First-principles data

We ran rev-vdW-DF2 on monoclinic Sc$_4$Ga$_3$BN$_8$ (Pm) and found that its calculated smallest direct gap is 2.274 eV.
We ran PBE0 on rhombohedral caesium hexafluoroarsenate (R$\bar{3}$) and found that its calculated smallest direct gap is 8.219 eV.
We ran r²SCAN on zincblende aluminum monophosphide and found that its calculated smallest direct gap is 3.941 eV. When AlP (F-43m) is measured, the smallest direct gap is 3.62 eV (experimental value from Madelung's handbook).
We ran LAK on L21 TiFe$_2$Sn (under biaxial strain of +1% in the (001) plane, other dimensions fixed) and found that its calculated smallest direct gap is 0.742 eV.
We ran GGA-PBE on CsLaS2 (R-3m) (+3% biaxial strain in the (0001) plane, other dimensions held) and found that its calculated smallest direct gap is 2.729 eV.
We ran GW (G0W0 from PBE) on GeSi2 (P-3m1) (-1.2% uniaxial strain along [1-100]) and found that its calculated smallest direct gap is 1.817 eV.
When tetragonal LaScAl$_2$O$_6$ (P4/mmm) is calculated with GGA-PBE, the calculated smallest direct gap is 2.473 eV.
When monoclinic Al$_3$Ta$_3$N$_8$ (Pm) (under biaxial strain of +1.5% in the (001) plane) is calculated with HSE06@PBE, the calculated smallest direct gap is 3.849 eV.
We ran PBE0@PBE on tetragonal Na$_2$Pb$_2$Cl$_3$I$_3$ (P$\bar{4}$m2) (at 2 gigapascals) and found that its calculated smallest direct gap is 3.438 eV.
We ran r²SCAN on GeSO3 (P21/m) and found that its calculated smallest direct gap is 3.909 eV.
We ran GW (G0W0 from PBEsol) on epsilon-iron monosilicide (P2$_1$3) (ε = +2.4% along [001], all other strain components zero) (remark: doubtful: the step to a band edge, which was taken from another method's bands, may not hold here) and found that its calculated smallest direct gap is 0.165 eV. In experiments on unstrained FeSi (P213), the smallest direct gap is 0.08 eV (single crystal, 4.2 K, infrared reflectivity and THz spectroscopy).
We ran GW (G0W0 from PBE) on tetragonal HfZr$_2$SnO$_8$ (P$\bar{4}$m2) and found that its calculated smallest direct gap is 3.632 eV.
When tetragonal ordered Al$_{0.5}$Ga$_{0.5}$As (P$\bar{4}$m2) (in the unit cell of AlGaP$_2$) is calculated with HSE06@PBE, the calculated smallest direct gap is 1.987 eV.
When tetragonal HfZrGe$_2$O$_8$ (I$\bar{4}$) (under biaxial strain of -4.5% in the (001) plane, other dimensions fixed) is calculated with HSE06@PBE, the calculated smallest direct gap is 6.855 eV.
When Mo4S2SeTe5 (Pm) is calculated with DFT-LDA, the calculated smallest direct gap is 0.824 eV.
When monoclinic ordered Ga$_{0.625}$Al$_{0.375}$N (Cm) (uniaxial strain ε = +1.5% along [001]) is calculated with PBE0@PBE, the calculated smallest direct gap is 4.549 eV.